Calculated properties

DFT-PBEsol run on orthorhombic Pb3Ge2Sn [Imm2, orthorhombic] (remark: without LO-TO splitting) finished: ω_max(Γ) = 212 cm⁻¹
PET-MAD-S 1.6 (machine-learned potential) run on trigonal W4Mo2C3Si3 [P3m1, trigonal] (remark: without LO-TO splitting) finished: ω_max(Γ) = 737 cm⁻¹
SevenNet-l3i5 (machine-learned potential) run on Ba2PtAu [Amm2], at 6 GPa (remark: without LO-TO splitting) finished: ω_max(Γ) = 111 cm⁻¹
DFT-PBEsol run on WMnAl [I4mm], on the lattice of CrMnAl (remark: without LO-TO splitting) finished: ω_max(Γ) = 444 cm⁻¹
SevenNet-0 (machine-learned potential) run on cubic Ba4As (barium arsenide) [Pm-3m, cubic] (remark: without LO-TO splitting) finished: ω_max(Γ) = 102 cm⁻¹
HISS run on delafossite CuInO2 (remark: without LO-TO splitting) finished: ω_max(Γ) = 705 cm⁻¹; vs expt.: highest zone-centre phonon 678 cm⁻¹ (3-layer polytype, powder, Raman)
DFT-PBEsol run on cubic TiTaMoRh intermetallic [F-43m, cubic] (remark: without LO-TO splitting) finished: ω_max(Γ) = 246 cm⁻¹
DFT-PBEsol run on rhombohedral Ca2MgN6C6O6 [R-3, rhombohedral] (remark: without LO-TO splitting) finished: ω_max(Γ) = 1555 cm⁻¹
DFT-r2SCAN run on tetragonal Ti4Zn intermetallic [I4/mmm, tetragonal], -2.4% biaxial strain in the (100) plane (remark: without LO-TO splitting) finished: ω_max(Γ) = 269 cm⁻¹
DFT-r2SCAN run on CaMgSe2 [R-3m] (remark: without LO-TO splitting) finished: ω_max(Γ) = 290 cm⁻¹
DFT-PBEsol run on tetragonal ZrCu2Sn2 intermetallic [I4/mmm, tetragonal] (remark: without LO-TO splitting) finished: ω_max(Γ) = 224 cm⁻¹
DFT-r2SCAN run on tetragonal Cs2SrH4 (cesium strontium hydride) [I4/mmm, tetragonal], on the lattice of Cs2CaH4 (remark: without LO-TO splitting) finished: ω_max(Γ) = 1310 cm⁻¹